Calculated properties

Formula & Symmetry & System & lab value & Theory & Remark & Computed band gap E$_g$ [eV] \\
\hline
Zr$_3$SnO$_8$ & Cm & - & - & DFT-PBEsol & - & 3.74 \\
MgSiO3 & C2/m & - & MgSiO3 (enstatite, Pbca): band gap = 8.8 eV (300 K, normal-incidence specular reflectance) & AM05 & - & 4.66 \\
CsRbSn$_2$O$_3$ & R$\bar{3}$m & -0.8% biaxial strain in the (10-10) plane & - & HISS & - & 1.95 \\
CuAgAl$_2$C$_2$O$_2$Cl$_8$ & P1 & -0.75% uniaxial strain along [010] & - & DFT-r2SCAN & - & 3.91 \\
Li$_2$YBiTe$_4$ & P2/m & - & - & HISS+SOC & - & 1.34 \\
NiIn$_6$ & P4/mmm & - & - & DFT-HSE06 & - & 0.00 \\
InAlSb2 & R3m & -1.5% biaxial strain in the (0001) plane & - & B3PW91 & - & 1.41 \\
YSc3O6 & R-3 & - & - & DFT-HSE06 & - & 5.93 \\
Mg$_3$Hg$_2$ZnTe$_6$ & P3m1 & - & - & DFT-r2SCAN & - & 0.62 \\
ordered In$_{0.5}$Ga$_{0.25}$Al$_{0.25}$P & R3m & - & In0.5Ga0.25Al0.25P (alloy, F-43m): band gap = 2.25 eV (disordered alloy, at direct-indirect crossover composition) & PBE0+SOC & - & 2.42 \\
Pb$_2$ZnS$_3$ & C2/m & - & - & r²SCANh & - & 1.25 \\
CaLa$_2$ZrO$_6$ & R3 & on the lattice of SrLa2ZrO6 & - & DD-RSH-CAM & - & 7.13 \\
Rh$_2$Cu$_3$ & R$\bar{3}$m & +1.5% biaxial strain in the (0001) plane, other dimensions held & - & HSE03 & - & 0.00 \\
cubic zirconium(IV) oxide & Fm$\bar{3}$m & - & band gap = 5.8 eV (cubic fluorite, indirect) & HISS & - & 5.95 \\
hexagonal zinc telluride & P6$_3$mc & - & ZnTe (P63mc): band gap = 2.3 eV (nanostructure, micro-photoluminescence of single nanowires at room temperature) & GW (G0W0 from r²SCAN) & - & 2.51 \\
Mo$_4$RuAlN$_2$ & P$\bar{6}$m2 & - & - & DFT-HSE06 & - & 0.00 \\
CaCu & Cmcm & - & - & r²SCAN+SOC & - & 0.00 \\
Ga$_2$Al$_2$B$_2$Sb$_3$P$_3$ & C2 & - & - & GW (G0W0 from HSE06) & - & 1.11 \\
MgY$_4$Ga$_3$ & P4/mmm & - & - & AM05 & - & 0.00 \\
Cs2TiSe3 & Cmcm & on the lattice of Cs2ZrSe3 & - & DFT-HSE06 & - & 2.15 \\
ordered Hg$_{0.5}$Zn$_{0.5}$S$_{0.5}$Te$_{0.5}$ & R3m & - & - & mTASK & doubtful: so small a gap may close between the k-points & 0.05 \\
Sr4O2I3Br & Cm & - & - & DSH & - & 5.79 \\
ordered MgAl$_{0.25}$Ga$_{0.75}$AsO & P1 & - & - & DFT-HSE06 & - & 1.80 \\
FrNS3 & R3m & - & - & r²SCAN+SOC & doubtful: the gap is so narrow that the bands may be crossed or inverted & 0.04 \\